Na [Pm-3n], (001) surface, 7.5 Å film / PBE / density of electronic states g(E) within roughly 0.2 eV on either side of the Fermi level 0.431 states/eV per atom
CdHgTe2 [R3m], neutral Cd vacancy, 28-atom cell / PBE / mean outward relaxation of the nearest neighbours around the defect -0.236 angstrom / maximum displacement of a host atom from its unrelaxed position 0.298 angstrom
SnSiS$_{2}$Te$_{2}$ [Pm] / PBE+D3(BJ) / average interlayer spacing 6.243 angstrom
rock-salt HfC [Fm$\bar{3}$m], (001)-oriented surface, film 11.6 angstroms in thickness / PBEsol / density of electronic states g(E) within roughly 0.2 eV on either side of the Fermi level 0.150 states/eV per atom
θ-Al$_{2}$O$_{3}$ [C2/m], (001)-oriented surface, film 5.5 angstroms in thickness / PBE / mean nearest-neighbour (NN) spacing 1.761 angstrom / slab thickness between the outermost nuclei 4.272 angstrom / minimum interatomic distance 1.725 angstrom
Cu$_{4}$BiSb$_{3}$S$_{8}$ [Pm] / HSEsol / calculated band-gap energy 1.33 eV
Al$_{3}$InSb$_{2}$As$_{2}$ [Cmm2] / PBE / ρ 4.343 g/cm³ / mean nearest-neighbour (NN) spacing 2.587 angstrom / lattice parameter a 8.581 angstrom / b 8.622 angstrom / lattice parameter c 6.089 angstrom / mean interatomic distance between antimony and its 4 nearest neighbouring atoms 2.702 angstrom
AuCu$_{2}$AsSe$_{3}$S [Cm] / LDA (remark: doubtful: it includes the strain energy of another functional's geometry) / E$_{form}$ -0.04 eV/atom
BaPtSb [P$\bar{6}$m2], neutral vacant antimony site, 24-atom simulation cell, with respect to the elemental phases / PET-OMat-S (machine-learned potential) / E$_{f}$ 2.41 eV
HfTaNb$_{2}$C$_{4}$ [P4/mmm], titanium atom occupying a tantalum lattice site, 1 out of 4 / PBEsol / lattice parameter a 4.478 angstrom / lattice parameter c 4.469 angstrom / ⟨d⟩ from the doped site to its 6 NNs 2.230 angstrom / ΔV/V (per-atom volumes) -0.442 %
ordered Ga$_{1.5}$Al$_{0.5}$S$_{3}$ [Cm], (010)-oriented surface, film 7.3 angstroms in thickness / HSE06 (remark: doubtful: the cells may differ in a second way, such as a distortion that only some of them made, so their differences needn't come from the stated change) / calculated minimum direct band gap 2.559 eV
Cs$_{2}$AgYCl$_{6}$ [I4/mmm], sulfur atom occupying a chlorine lattice site, 1 out of 18 / PBEsol / substitution energy 2.82 eV
rutile TiO$_{2}$, (100)-oriented surface, film 11.5 angstroms in thickness / PBEsol / ionization potential 7.64 eV [experiment: TiO2 (P42/mnm): ionisation energy = 7.36 eV (single crystal, (001) face, photoelectron spectroscopy)]
InGa3S4 [Pm] / WC (remark: doubtful: it includes the strain energy of another functional's geometry) / E$_{form}$ -0.57 eV/atom
ordered Ge$_{0.75}$Si$_{0.25}$ [Cm], neutral silicon self-interstitial, 36-site supercell / PBEsol / calculated energy separation between the highest filled and lowest empty states 0.000 eV
FePTe$_{3}$, 2D form / LDA / calculated band-gap energy 0.00 eV